* Tl3LaBr6 (Pmc21): DFT-PBE magnetic moment per atom 0.00 μB per atom
* PbZrO3 (R3c), compare: mixture: LDA against the same mixture formation energy with respect to competing phases (LDA) 37 meV per atom
* silver(I) telluride (Ag2Te) (P2_1/m, No. 11): DFT-PBE E_form 0.03 eV per atom [experimental value: Ag2Te (P21/c): formation enthalpy = -37.22 kJ/mol, or -0.1286 eV/atom (tabulated standard enthalpy of formation)]
* Cl6CsK2La (Fm-3m, No. 225): r2SCAN+rVV10 E_form -2.31 eV per atom
* BeCo2Ni3 (P4/mmm, No. 123): DFT-r2SCAN (remark: the magnetic order is undecided) maximum magnetic moment on an individual atom 2.02 Bohr magnetons, magnetization 0.00 T, abs((N_↑ − N_↓)/(N_↑ + N_↓)) at EF 0.0 %, FM stabilisation energy against the most favourable competing order -2 meV per magnetic atom
* KP2Rh2 (I4/mmm, No. 139): HSEsol density 5.26 g/cm3, signed distance to the hull of all other phases (positive above) -48 meV per atom
* LiTcO4·3H2O (P6_3mc, No. 186): r2SCAN+rVV10 V/N 9.3 Å³/atom
* GeSiC2 (I-42d): HSEsol calculated band-gap energy 2.28 eV